* orthorhombic Ge2 Li1 N3 (Cmc2$_{1}$): HSE calculated smallest valence-to-conduction band separation at the same k-point 4.43 eV, theoretical density 4.87 g/cm^3; vs lab value: band gap = 4.16 eV
* TiNbSn (Cmcm), no spin: r²SCAN V/N 18.6 Å^3/atom